Calculated properties

crystal & symmetry & system & experiment & method & remark & net magnetization [μB per atom] \\
\hline
S3 Se1 V1 W1 & P3m1 & constrained to the NbWS3Se lattice & - & DFT (LDA) & - & 0.12 \\
Co2InSn & P21 & at 4 GPa & - & WC & - & 0.28 \\
Ag1 Cu1 F4 Na1 & Pc & - & - & PBE+D3 & - & 0.14 \\
Ni5 Pd3 & I4/mmm & (001) in-plane biaxial strain of -0.5% & - & DFT-PBEsol & - & 0.58 \\
chromium monoantimonide & Pnma & at 10 GPa & - & DFT-PBEsol & - & 1.22 \\
Ag2 Al1 Co1 & P3m1 & at 15 GPa & - & DFT-PBEsol & - & 0.17 \\
Mn1 Os1 Ti2 & Fm-3m & - & - & SCAN & - & 0.13 \\
F6 K1 Rb1 V1 & F-43m & - & - & SCAN & - & 0.11 \\
Au1 Co1 Ge2 La1 & I-4m2 & - & - & DFT (LDA) & - & 0.25 \\
manganese distannide & I4/mcm & uniaxially strained by +1% along [100] & - & DFT-PBE & - & 0.74 \\
B2 Co1 Mn1 & Pmn21 & uniaxially strained by +2.4% along [001] & unstrained Co0.5Mn0.5B (alloy, Pnma): saturation moment per atom 0.4245 μB (VSM) & WC & - & 0.49 \\
manganese(II) selenide & P63/mmc & - & - & DFT-PBE & not the ground state & 2.13 \\